Computed values

Mo5S6Se4 in Cm
functional: GFN1-xTB (tight binding)
remark: doubtful: it relaxed to a cell whose proportions differ from the given one's by over 8%
volume per atom: 18.6 Å³ per atom

Rh2IrCu3 in Amm2
functional: HSE06
computed VBM–CBM gap: 0.00 eV

GaCoFeHf in F-43m
functional: r2SCAN
wavenumber of the lowest-lying optical phonon at the Brillouin zone centre (negative if imaginary): 196.3 cm-1

Ag8SF6 in R-3, +0.5% biaxial strain in the (10-10) plane
functional: PET-MAD-S 1.6 (machine-learned potential)
wavenumber of the lowest-lying optical phonon at the Brillouin zone centre (negative if imaginary): 14.24 cm-1

ordered AlP0.6As0.2Sb0.2 in R3m
functional: r2SCAN
remark: without LO-TO splitting
ω_max(Γ): 459 cm-1

Au3TaSeTe3 in R3m
functional: r2SCAN
electron effective mass m*: 0.33 mₑ

SnAg2BeTe3Se in P1
functional: PBEsol
wavenumber of the lowest-lying optical phonon at the Brillouin zone centre (negative if imaginary): 30.48 cm-1

TiSrBaSe4 in P21/m
functional: optB88-vdW
electron effective mass m*: 1.39 mₑ

Zn4Cu2Ag in I4/mmm
functional: PET-OMAD-S (machine-learned potential)
isotropic shear modulus μ (Hill approximation): 27.75 GPa
polycrystalline Young's modulus (Hill): 76.71 GPa
elastic tensor component C11: 144.1 GPa
elastic tensor component C12: 127.0 GPa
elastic tensor component C13: 59.18 GPa
elastic tensor component C33: 199.2 GPa

Al5In2As4Sb3 in R3m
functional: PET-MAD-S 1.6 (machine-learned potential)
wavenumber of the lowest-lying optical phonon at the Brillouin zone centre (negative if imaginary): 27.06 cm-1

chalcopyrite MgSiN2 in I-42d
functional: HSE06
computed smallest direct gap: 4.980 eV
lab value: MgSiN2 (Pna21): smallest direct gap = 6.35 eV (film, optical transmittance)

Al2RhPtIr2 in P4mm
functional: r2SCAN
volume per atom: 13.9 Å³ per atom

MoLi3O3F3 in R3
functional: r2SCAN+SOC
volume per atom: 10.2 Å³ per atom

Mg3RbCsSiAs4 in P2, +4.5% shear strain between [010] and [100]
functional: PBEsol
remark: doubtful
low-frequency dielectric constant: 13.8

AlGaSrTe2S2 in Pnc2
functional: PET-MAD-S 1.6 (machine-learned potential)
formation energy per atom: -1.21 eV/atom

Mg2BaAsSb in P3m1
functional: vdW-DF
computed smallest direct gap: 0.967 eV

ordered In0.75Ga0.25P0.5As0.5 in Amm2
functional: HSE06
volume per atom: 25.7 Å³ per atom

MoP in P-6m2, +3% biaxial strain in the (11-20) plane
functional: HSE03
remark: without LO-TO splitting
ω_max(Γ): 396 cm-1
lab value: unstrained MoP (P-6m2): highest zone-centre phonon = 409 cm⁻¹ (single crystal, Raman at room temperature)

Hg2MgTe3 in Cmc21
functional: LDA
formation energy per atom: -0.35 eV/atom

Hf2SiO in P63/mmc, +1.5% biaxial strain in the (0001) plane
functional: r2SCAN
computed VBM–CBM gap: 0.00 eV

AuMo2C in P63/mmc
functional: PBEsol
elastic tensor component C33: 357.1 GPa
elastic tensor component C44: 81.22 GPa
VRH Poisson's ratio: 0.334
polycrystalline longitudinal sound velocity: 5.410 km s⁻¹
isotropic aggregate V_S: 2.703 km s⁻¹
θ_D from the mean sound velocity: 377.6 K

AlGeSe in R-3m, on the lattice of AlGeTe
functional: rev-vdW-DF2
mean nearest-neighbour distance: 2.504 angstrom
average Se-site bond length (3 nearest neighbors): 2.560 angstrom

B4PAsSb2 in I-42m, -1.5% biaxial strain in the (001) plane
functional: PBEsol
total energy per atom referenced to zero strain: 5.835 meV atom⁻¹
average in-plane normal stress (+ tensile, − compressive): -4.234 GPa

Mg2STe in P3m1, +2.25% biaxial strain in the (0001) plane, other dimensions held
functional: PBEsol
wavenumber of the lowest-lying optical phonon at the Brillouin zone centre (negative if imaginary): 64.39 cm-1